Calculated properties

MnTiO3 (R3c), -1.5% biaxial strain in the (0001) plane by PBEsol => largest spin moment on one atom 3.988 μB, energy relative to the unstrained cell 4.647 meV/atom, mean in-plane stress, positive in tension -4.374 GPa [measured: unstrained MnTiO3 (R3c): ordered moment = 3.9 μB (for Mn, 2 K, neutron diffraction)]
Eu3In2O5F2 (I4/mmm) by LDA+U => largest spin moment on one atom 6.777 μB
rhombohedral FeLiC₂O₆ (R32), ε = +1.5% along [0001], all other strain components zero by PBE => largest spin moment on one atom 4.023 μB, energy relative to the unstrained cell 0.497 meV/atom, uniaxial stress, positive in tension 1.609 GPa
NaLa2FeO6 (R-3) by PBEsol => largest spin moment on one atom 2.311 μB
GdOBr (P4/nmm) by HSE06 => largest spin moment on one atom 6.848 μB
monoclinic TiCaCl₅ (C2/c) by PBE => largest spin moment on one atom 0.890 μB
rhombohedral BiLa₂FeO₆ (R-3), under uniaxial strain of +1.6% in the [1-100] direction by PBE+U => largest spin moment on one atom 4.335 μB
orthorhombic CoMgO₂ (Pmc2₁), biaxially strained by -2.25% in the (001) plane by LDA+U => largest spin moment on one atom 2.478 μB